hcp Pt [P6_3/mmc] was studied in GFN1-xTB (tight binding) (remark: doubtful: it relaxed to a cell whose proportions differ from the given one's by over 8%), where its atomic volume equals 17.7 Å³ per atom. When Pt (Fm-3m) is measured, the volume is 15.08 Å³/atom (diffraction).

O6Si2Ti [C2] (at 7.5 gigapascals) was studied in SevenNet-0 (machine-learned potential), where its atomic volume equals 12.3 Å³ per atom.

Ge2LaRh2 [I4/mmm] (at 8 gigapascals) was studied in PET-OMat-S (machine-learned potential), where its atomic volume equals 17.9 Å³ per atom.

AlGa2N3 [Cmc2_1] was studied in PET-OMat-S+D3(BJ) (machine-learned potential), where its atomic volume equals 11.1 Å³ per atom.